First-principles data

formula & symmetry & system & theory & remark & result & lab value \\
\hline
Pt$_{2}$YSi & Cmcm & - & the RPA on formation and cohesion (on PBEsol's orbitals) & - & random-phase-approximation (RPA) formation energy -1.13 eV/atom & - \\
Mn$_{7}$Ti$_{6}$H$_{2}$ & C2 & double counting: fixed, kelvin: 600 & PBEsol+DMFT at 600 K with a fixed double counting & - & magnetic-ion share of the DMFT DOS at the gap edge where that share is smaller (0 if gapless or if a wide band sets the gap) 0.0 % & - \\
Sr2NiMnO6 & Fm-3m & - & r2SCAN & - & volume 11 Å^3/atom & - \\
Fe$_{2}$BS & P6$_{3}$/mmc & - & r2SCAN & - & D$_{calc}$ 5.67 g cm⁻³; decomposition energy ΔE$_{d}$ (compound minus competing phases) 388 meV atom⁻¹; atomisation energy per atom 4.64 eV/atom; DOS at the Fermi level 0.33 per eV per atom & - \\
Li$_{10}$Ge$_{5}$IrO$_{18}$ & P1 & - & r2SCAN & - & enthalpy of formation -1.9 eV/atom & - \\
PbBa$_{3}$S & R$\bar{3}$ & - & PBE & - & volume 46 Å^3/atom & - \\
TbSF & P63/mmc & - & PBE & 4f moments left out & magnetic moment 0.0 Bohr magnetons per atom & - \\
Y5Co2Zn4 & P2/m & - & r2SCAN & - & volume 21 Å^3/atom & - \\
Mn$_{3}$K$_{2}$S$_{4}$ & Ibam & - & r2SCAN & - & volume 23 Å^3/atom & - \\
neodymium oxysulfide & P$\bar{3}$m1 & - & PBE & - & volume 19 Å^3/atom & volume = 18.31 Å³/atom (diffraction) \\
TcMnBr$_{6}$ & P$\bar{3}$1m & - & r2SCAN+U+rVV10 & - & theoretical band gap 1.4 eV & - \\
Sc$_{4}$N$_{2}$S$_{3}$ & C2/m & - & HSE06 & - & theoretical band gap 2.4 eV & - \\
IrHf & Cmcm & - & PBE & - & enthalpy of formation -0.9 eV/atom & IrHf (phase not stated): formation enthalpy = -196.1 kJ/mol (crystal structure not reported) \\
LaGeBr & P$\bar{3}$m1 & - & vdW-DF-cx & - & volume 29 Å^3/atom & - \\
ordered Rh$_{4}$Hg$_{1.5}$Zn$_{1.5}$Sn & Pm$\bar{3}$m & - & r2SCAN & - & enthalpy of formation -0.2 eV/atom & - \\
Ruddlesden-Popper strontium orthotitanate & I4/mmm & - & r2SCANh & - & theoretical band gap 3.3 eV & band gap = 3.52 eV (powder, 295 K, diffuse reflectance) \\
VCrSr$_{2}$O$_{6}$ & Fm$\bar{3}$m & - & HSE06 & - & theoretical band gap 1.9 eV & - \\
CaF2 & P63/mmc & - & PBE & - & D$_{calc}$ 3.34 g cm⁻³; decomposition energy ΔE$_{d}$ (compound minus competing phases) 207 meV atom⁻¹; atomisation energy per atom 5.12 eV/atom & CaF2 (Fm-3m): density = 3.179 g/cm³ (single crystal, 298 K), cohesive energy = 370.6 kcal/mol (experimental atomization energy per formula unit) \\
Fe$_{2}$AgAsO$_{6}$ & C2 & - & PBE & - & largest atomic magnetic moment 3.27 Bohr magnetons; μ$_{0M}$ 0.00 T; energy advantage of parallel spin alignment over the best alternative arrangement -476 meV per magnetic atom & - \\
double perovskite cesium sodium yttrium fluoride & - & - & r2SCAN & - & ε$_{∞}$ (r2SCAN) 2.24 & - \\
RuNa$_{2}$O$_{3}$ & C2/m & - & r2SCAN & - & D$_{calc}$ 4.86 g cm⁻³; decomposition energy ΔE$_{d}$ (compound minus competing phases) -14 meV atom⁻¹; atomisation energy per atom 4.36 eV/atom & - \\
Co$_{4}$O$_{11}$P$_{2}$ & P$\bar{1}$ & - & r2SCAN+U & - & shear modulus 91 GPa; modulus of elasticity 227 GPa & - \\
strontium peroxide & I4/mmm & - & HSE06 & - & theoretical band gap 4.6 eV & - \\
Zr$_{2}$Gd$_{3}$B$_{10}$ & P6/mmm & - & PBE & - & enthalpy of formation -0.7 eV/atom & - \\